DFT results

| compound | symmetry | system | experimental value | theory | remark | result |
|---|---|---|---|---|---|---|
| orthorhombic Ru-Ir-Cu-Al compound Ru2IrCuAl2 | F222, No. 22 | - | - | PET-OMAD-S (machine-learned potential) | without LO-TO splitting | highest optical phonon frequency at Γ 398 cm^-1 |
| monoclinic In3AlAs2SbP | Cm, No. 8 | - | - | PBEsol | - | Hill shear modulus 27.75 GPa; Hill Young's modulus EH 71.70 GPa; frequency of the highest optical mode at Γ in the computed cell 362.2 cm^-1; enthalpy of mixing ΔH_mix from the Cmm2 end members In3AlAs2Sb2 and In3AlAs2P2 14.78 meV/atom; Poisson's ratio (Voigt–Reuss–Hill average) 0.292; empirically predicted hardness HV 4.190 GPa |
| trigonal barium hafnium zirconium oxide Ba3Hf2ZrO9 | P-3m1, No. 164 | - | - | r²SCAN+rVV10 | - | ΔHf -3.7 eV/atom |
| PbCd2SeTe2 | Cm | +0.75% uniaxial strain along [010] | - | r2SCAN | - | cell volume per atom 36 Å³ per atom |
| orthorhombic Y-Ni-Zn compound Y2NiZn | Amm2, No. 38 | - | - | HSE06 | without LO-TO splitting | highest optical phonon frequency at Γ 190 cm^-1 |
| tetragonal Ca-Al-Cu compound CaAl2Cu4 | I4/mmm, No. 139 | - | - | PET-OMAD-S (machine-learned potential) | - | ΔHf -0.2 eV/atom |
| cubic W-Ru-Cu compound WRu2Cu | Fm-3m, No. 225 | - | - | PBEsol | - | density of states within about 0.2 eV of the Fermi energy 1.068 states/eV per atom; ⟨vF⟩ 3.134 10⁵ m/s; Hill shear modulus 80.01 GPa; Hill Young's modulus EH 220.0 GPa; free-carrier plasma energy averaged over all directions 5.358 eV; direction-averaged resistivity scaling figure of merit (ρ0λ) 6.228 10⁻¹⁶ Ω m² |
| hexagonal Sc-Pt-Ga compound ScPtGa | P-6m2, No. 187 | - | - | PBEsol | - | cell volume per atom 17 Å³ per atom |
| tetragonal Ru-Pd compound RuPd | P4/nmm, No. 129 | - | - | r2SCAN | - | electron-phonon resistivity at 300 K 10 uOhm cm |
| trigonal magnesium cadmium oxide Mg2CdO3 | P-3m1, No. 164 | at p = 2 GPa | - | PBEsol | - | cell volume per atom 10 Å³ per atom |
| Pd3Hg | I4/mmm | - | - | PBEsol | - | lowest ω_opt(Γ) (< 0 if imaginary) 122.0 cm^-1 |
| Sn3Se4Te2 | P-3m1 | - | - | rev-vdW-DF2 | without LO-TO splitting | highest optical phonon frequency at Γ 213 cm^-1 |
| cubic Mg-Ga compound MgGa3 | Pm-3m, No. 221 | - | - | HISS+SOC | - | calculated energy band gap 0.0 eV |
| monoclinic InTaO4 (indium tantalate) | P2_1/c, No. 14 | - | - | r2SCAN | - | relative permittivity εr (electronic contribution, averaged over directions) 4.633; long-wavelength refractive index n∞ averaged over polarisation directions 2.153 |
| tetragonal strontium lead telluride Sr3PbTe4 | P4/mmm, No. 123 | - | - | TM | - | cell volume per atom 36 Å³ per atom |
| Hg2Cd3S4Se | R3m | on the lattice of Hg2Zn3S4Se | - | HSE06 | - | calculated minimum direct energy gap 0.955 eV |
| PtRh2 | Cmcm | - | - | PBEsol | without LO-TO splitting | highest optical phonon frequency at Γ 228 cm^-1 |
| In5As2Sb3 | R3m | - | - | r2SCAN | - | cell volume per atom 33 Å³ per atom |
| orthorhombic Ca2Mg2AsTe2Cl | Imm2, No. 44 | - | - | PBEsol | - | calculated energy band gap 1.4 eV |
| monoclinic SrCa3Sb4N4 | Cm, No. 8 | - | - | PET-OMAD-S (machine-learned potential) | - | Hill shear modulus 31.38 GPa; Hill Young's modulus EH 78.69 GPa; frequency of the highest optical mode at Γ in the computed cell 642.4 cm^-1; enthalpy of mixing ΔH_mix from the P21/m end members CaSbN and SrSbN 9.474 meV/atom; Poisson's ratio (Voigt–Reuss–Hill average) 0.254; polycrystalline longitudinal elastic wave velocity vl 4.376 km/s |
| cubic Ca-La-Ir compound CaLaIr2 | Fm-3m, No. 225 | - | - | PBEsol | - | calculated energy band gap 0.0 eV |
| rhombohedral Sr2BiSbO6 | R-3, No. 148 | at p = 4 GPa | - | PBEsol | - | calculated minimum direct energy gap 2.929 eV |
| tetragonal beryllium lead zinc sulfide BePbZn2S4 | I-42m, No. 121 | - | - | PBEsol | - | lowest ω_opt(Γ) (< 0 if imaginary) 60.08 cm^-1; relative permittivity εr (electronic contribution, averaged over directions) 7.528; long-wavelength refractive index n∞ averaged over polarisation directions 2.744; ne − no -0.296 |
| CN | Pnnm | - | CN (Pbca): refractive index = 1.462 (film, at 670 nm, 100 K, two-laser interferometry) | LDA | - | lowest ω_opt(Γ) (< 0 if imaginary) 289.2 cm^-1; relative permittivity εr (electronic contribution, averaged over directions) 5.205; long-wavelength refractive index n∞ averaged over polarisation directions 2.281 |
| hexagonal tungsten vanadium silicide WVSi2 | P-6m2, No. 187 | - | - | r2SCAN | - | ρ0λ within the basal plane 12.48 10⁻¹⁶ Ω m²; product of resistivity and electron mean free path along the c direction 12.11 10⁻¹⁶ Ω m² |
| tetragonal Ru-Ir-Ga compound RuIrGa2 | P4/mmm, No. 123 | - | - | HSEsol+SOC | - | density of states within about 0.2 eV of the Fermi energy 0.201 states/eV per atom; ⟨vF⟩ 10.22 10⁵ m/s |
| monoclinic H2Sn2SOI2 | Cm, No. 8 | - | - | r²SCAN+rVV10 | - | mean radius of the first coordination shell around the tin site 2.569 angstrom |
| hexagonal mercury gallium selenide HgGaSe | P-6m2, No. 187 | - | - | HSE06 | - | calculated energy band gap 0.4 eV |
| tetragonal Ag2HgGeS4 | I-4, No. 82 | - | - | r2SCAN | - | ΔHf -0.3 eV/atom |
| rhombohedral SrZnO2 (strontium zinc oxide) | R-3m, No. 166 | at p = 12 GPa | SrZnO2 (Pnma): band gap = 3.95 eV (nanostructure, optical absorption edge) | HSE06 | - | calculated minimum direct energy gap 4.814 eV |
| InSiS3 | P-31m | -0.5% biaxial strain in the (0001) plane | - | DD-r²SCANH | - | calculated energy band gap 2.8 eV |
| cubic Sr2CdTeO6 | Fm-3m, No. 225 | - | - | PBEsol | - | ΔHf -2.0 eV/atom |